According to r²SCAN+rVV10, AsPO2F6 in P-1, triclinic (under 8 GPa) has a computed band gap of 5.98 eV.

According to HSE06, full-Heusler Ba2AuSb (+4.5% biaxial (001) strain at constant perpendicular cell length) has a computed minimum vertical band gap of 1.381 eV.

According to r2SCAN, CrB-type vanadium monoboride in Cmcm, orthorhombic (uniaxially strained by -0.8% along [010]) has a lowest zone-center optical phonon frequency (negative if imaginary) of 284.4 cm-1.

At the HSE06 level, Ca2Mg3Cu in R-3m shows a computed band gap of 0.00 eV.

According to HSE06, Ti2AgH2 in I4/mmm, tetragonal has a computed band gap of 0.00 eV.

According to r²SCAN+SOC, L12 TiPt3 in Pm-3m, cubic (remark: doubtful) has a density of states N(E) averaged over approximately E_F ± 0.2 eV of 0.369 states/eV per atom.

According to rev-vdW-DF2, Hg5Zn2S7 in I-4m2 has a mean atomic volume of 24.7 A^3/atom.

At the PBEsol+DMFT level, Hf2Nb2CN3 in P-3m1 shows a computed band gap of 0.00 eV.

According to PBEsol, K2Li2HfSe4 in C2/m, monoclinic has a lowest zone-center optical phonon frequency (negative if imaginary) of 55.09 cm-1.

At the PBEsol level, Mg3Zn3S2Se2Te2 in P1 shows a static relative permittivity of 9.2.

According to rev-vdW-DF2, silicon carbide in Cmmm, orthorhombic (under 3 GPa) has a mean atomic volume of 14.2 A^3/atom. When SiC (R3m) at ambient pressure is measured, the volume is 10.34 Å³/atom (diffraction).

At the PBEsol level, TaNb3Au2 in Amm2, orthorhombic (lattice parameters set to TaMo3Au2 values) shows a density of states N(E) averaged over approximately E_F ± 0.2 eV of 0.548 states/eV per atom.

At the HSE06 level, Ti3MoRu2 in P4/mmm shows a density of states N(E) averaged over approximately E_F ± 0.2 eV of 0.541 states/eV per atom.

At the PET-OMAD-S (machine-learned potential) level, Zr2MoAu in P4/mmm, tetragonal shows a lowest zone-center optical phonon frequency (negative if imaginary) of 104.4 cm-1.

According to r2SCAN, Ba2AlNbO6 in Fm-3m (+3% uniaxial strain along [111]) has an E_strain of 11.06 meV/atom and a uniaxial tensile stress (negative in compression) of 9.182 GPa.

According to MACE-MPA-0+D3(BJ) (machine-learned potential), silver antimony telluride in Pnma, orthorhombic has a ΔH_f of -0.02 eV/atom. When AgSbTe2 (Fm-3m) is measured, the formation enthalpy is -44.5 kJ/mol (298 K, EMF).

At the OFR2 level, Ti2Pt2Ni2InAl in P-4m2, tetragonal (uniaxially strained by -1% along [001]) shows a density of states N(E) averaged over approximately E_F ± 0.2 eV of 0.765 states/eV per atom.

According to BLYP, C15 LaNi2 in Fd-3m, cubic has a mean atomic volume of 17.9 A^3/atom. As measured, it has a volume of 16.80 Å³/atom (diffraction).

According to HSE06+BSE, SnSiO4 in I-4 (+3% biaxial strain in the (001) plane) has an E_b^exc of the direct-exciton ground state of 1.562 eV, a first bright exciton energy E_X of 4.066 eV and a BSE refractive index at 589 nm of 1.687.

According to r2SCAN, In3NAs2 in P3m1, trigonal has a ρ_calc of 5.906 g/cm^3, a mean nearest-neighbour distance of 2.416 Å, a lattice parameter a of 4.054 Å, a c lattice constant of 20.08 Å and a mean As-site bond distance (CN = 4) of 2.583 Å.

According to evGW0@r²SCAN, NaLiBe2Sb2 in P-3m1, trigonal (uniaxially strained by +2.4% along [11-20]) has a computed band gap of 1.46 eV.

According to PBEsol, MgTiRhTl in F-43m, cubic (remark: doubtful) has an average high-frequency dielectric constant of 27.03 and a zero-frequency electronic refractive index (directional average) of 5.199.

According to r2SCAN, AuCuIn4 in P4/mmm, tetragonal has a ΔH_f of -0.19 eV/atom.

At the HSE06 level, LaPdSn in P-6m2, hexagonal shows a lowest zone-center optical phonon frequency (negative if imaginary) of 90.81 cm-1.